DFT results

crystal & symmetry & system & experiment & theory & volume [Å³/atom] \\
\hline
orthorhombic chromium trioxide & No. 40 & - & volume = 14.71 Å³/atom (diffraction) & r2SCAN+rVV10 & 13.7 \\
Cu2TeCl & I-42d & - & - & r2SCAN+rVV10 & 22.1 \\
LuZr & P-6m2 & - & - & r²SCAN & 25.8 \\
orthorhombic Ti$_{4}$ZnGa$_{3}$ & No. 69 & - & - & r²SCAN & 15.4 \\
orthorhombic dimolybdenum carbide & - & - & - & r2SCAN+rVV10 & 12.3 \\
tetragonal Ca$_{3}$Hg$_{2}$ & No. 127 & - & - & r²SCAN & 30.2 \\
orthorhombic ZrCoZn & No. 74 & - & - & r²SCAN & 15.3 \\
tetragonal Zr$_{4}$MnCu & No. 123 & - & - & r²SCAN & 19.9 \\
tetragonal Mo$_{4}$FeB$_{3}$ & No. 140 & - & - & r²SCAN & 11.1 \\
Y2Hf2O5Se2 & I4/mmm & - & - & r2SCAN+rVV10 & 17.1 \\
hexagonal MnPdGe & No. 189 & - & volume = 15.17 Å³/atom (diffraction) & r²SCAN & 15.4 \\
orthorhombic copper germanium telluride & No. 44 & - & - & r2SCAN+rVV10 & 26.4 \\
pyrochlore calcium pyroniobate & - & - & volume = 12.56 Å³/atom (diffraction) & r²SCAN & 12.9 \\
1T-NbTe2 & P-3m1 & no spin & NbTe2 (C2/m): volume = 26.20 Å³/atom (diffraction) & r2SCAN+rVV10 & 27.2 \\
Sr3Cu2Sc2O5S2 & I4/mmm & - & volume = 15.42 Å³/atom (diffraction) & r²SCAN & 15.3 \\
RbY(SeO3)2 & Pnma & - & volume = 17.33 Å³/atom (298 K, diffraction) & r²SCAN & 17.6 \\
orthorhombic Sr$_{3}$In$_{2}$Ge & No. 63 & - & - & r²SCAN & 33.7 \\
Y6Cu2In & Immm & - & - & r²SCAN & 26.7 \\
rhombohedral TaNbC$_{2}$ & No. 166 & - & - & r²SCAN & 11.2 \\
θ-TaN & P-6m2 & - & volume = 10.78 Å³/atom (diffraction) & r²SCAN & 10.8 \\
rhombohedral YIn(BO$_{3}$)$_{2}$ & No. 148 & - & - & r²SCAN & 11.2 \\
TiGe & Pnma & - & - & r²SCAN & 15.9 \\
tetragonal Nb$_{5}$GaSn$_{2}$ & No. 140 & - & volume = 18.13 Å³/atom (diffraction) & r²SCAN & 18.4 \\
trigonal BaMg$_{2}$O$_{3}$ & No. 164 & - & - & r²SCAN & 12.7 \\